{"compound": "monoclinic gallium(III) sulfide", "system": "P replacing S", "method": "the study of a defect (r²SCAN, along one configuration coordinate)", "room-temperature width of the acceptor's emission band [eV]": 0.37, "defect's Huang-Rhys factor": 10.4}
{"compound": "Zr13Pd11Cu2Pb13", "space_group": "R3", "method": "r2SCAN", "net magnetic moment [μB per atom]": 0.00}
{"compound": "Ga2Al4O9", "space_group": "C2/m", "method": "r2SCAN", "net magnetic moment [μB per atom]": 0.00}
{"compound": "rocksalt manganese mononitride", "space_group": "Fm-3m, no. 225", "method": "r2SCAN", "volume [Å³ per atom]": 9.2}
{"compound": "ordered Ba0.2Sr0.8O(001) surface", "space_group": "I4/m, no. 87", "method": "r²SCAN+rVV10", "semilocal ionisation energy [eV]": 3.49, "semilocal electron affinity [eV]": 0.49}
{"compound": "FeCo4Pt4", "space_group": "C2/m, no. 12", "method": "r2SCAN", "shear modulus [GPa]": 85, "Young's modulus [GPa]": 225}
{"compound": "Sc2SiTe", "space_group": "R-3m", "method": "r²SCAN+rVV10", "net magnetic moment [μB per atom]": 0.00}
{"compound": "Tl3Ga9O2S13", "space_group": "P-6, no. 174", "method": "r2SCAN", "calculated least direct gap [eV]": 2.55}
{"compound": "Al2W3O12", "space_group": "Pbcn", "method": "r2SCAN", "bulk modulus [GPa]": 54}
{"compound": "Sr23AgW7TcO48", "space_group": "P-1", "method": "r²SCANh", "density [g/cm³]": 6.08, "energy above competing phases [meV/atom]": 10}
{"compound": "Cu2Nb2Se3S", "space_group": "P21/c, no. 14", "method": "r²SCAN+rVV10", "volume [Å³ per atom]": 18.0}
{"compound": "Ti3VC4", "space_group": "Pm-3m, no. 221", "method": "r2SCAN", "density [g/cm³]": 5.14, "energy above competing phases [meV/atom]": 26, "cohesive energy [eV/atom]": 7.01, "states at Fermi level [per eV per atom]": 0.29}
{"compound": "BaMn(BO3)2", "space_group": "R-3, no. 148", "method": "r²SCAN+rVV10", "largest atomic moment [μB]": 2.52, "magnetisation [T]": 0.00, "lead of parallel spins over the best other order [meV per magnetic atom]": -1}
{"compound": "Mg3Zn12GeF32", "space_group": "C2, no. 5", "method": "HSE06", "calculated band gap [eV]": 4.72}
{"compound": "SrBe2As2", "space_group": "Pnma, no. 62", "method": "r2SCAN", "formation energy [eV per atom]": -0.73}
{"compound": "(AsH3)(H2S)3(As4S4)4", "space_group": "P1, no. 1", "method": "r²SCAN+rVV10", "volume [Å³ per atom]": 22.5}
{"compound": "Ac4Ti3O12", "space_group": "R-3, no. 148", "method": "r2SCAN", "bulk modulus [GPa]": 155}
{"compound": "Ba2SrMg2Cu2P4(10-12) surface", "space_group": "P-3m1, no. 164", "method": "r2SCAN", "remark": "may be polar", "surface energy [J/m²]": 0.75}
{"compound": "CdIn2SnAs4(103) surface", "space_group": "I-42m, no. 121", "method": "r²SCAN+rVV10", "surface energy [J/m²]": 0.74}
{"compound": "ZrCuSiAs-type LaZnAsO", "space_group": "P4/nmm", "system": "neutral Zn vacancy", "method": "r2SCAN", "change of the net moment by a vacancy [μB]": 0.00}
{"compound": "LuHf2Pt3Sn2Bi", "space_group": "P-4m2, no. 115", "method": "r2SCAN", "formation energy [eV per atom]": -1.08}
{"compound": "Na2Cd3SnO6", "space_group": "C2/m", "method": "r2SCAN", "density [g/cm³]": 6.63, "energy above competing phases [meV/atom]": 30, "cohesive energy [eV/atom]": 3.68}
{"compound": "RbPb2BiSe4", "space_group": "R-3m, no. 166", "method": "r²SCAN+rVV10", "shear modulus [GPa]": 22, "Young's modulus [GPa]": 56}
{"compound": "zinc oxide(110) surface", "space_group": "Cmmm, no. 65", "method": "r2SCAN", "remark": "may be polar", "surface energy [J/m²]": 0.75}
{"compound": "Mg5Zn2O7", "space_group": "C2/m, no. 12", "method": "r2SCAN", "density [g/cm³]": 4.60, "energy above competing phases [meV/atom]": 25, "cohesive energy [eV/atom]": 4.81}
{"compound": "M'-type thulium tantalate", "method": "HSE06", "density [g/cm³]": 9.61, "energy above competing phases [meV/atom]": -61}
{"compound": "LiNi8Ga3O16", "space_group": "C2, no. 5", "method": "r²SCAN+U", "net magnetic moment [μB per atom]": 0.36}
{"compound": "CeSc2In9(BO3)12", "space_group": "P3", "method": "HSE06", "calculated band gap with spin-orbit coupling [eV]": 2.65}
{"compound": "BeGa2Se4", "space_group": "Pmn21", "method": "r²SCAN+rVV10", "formation energy [eV per atom]": -0.77}
{"compound": "Cs12Ag6Bi5AuCl36", "space_group": "C2/m, no. 12", "method": "HSEsol", "volume [Å³ per atom]": 30.4}
{"compound": "LiBaGa2AlN4", "space_group": "I4/m, no. 87", "method": "PBEsol ΔSCF, scaled to measurement", "estimated energy of Ce³⁺'s lowest 4f-5d absorption [eV]": 2.10}
{"compound": "Mg7Mn2O10", "space_group": "C2", "method": "HSE06", "formation energy [eV per atom]": -2.52}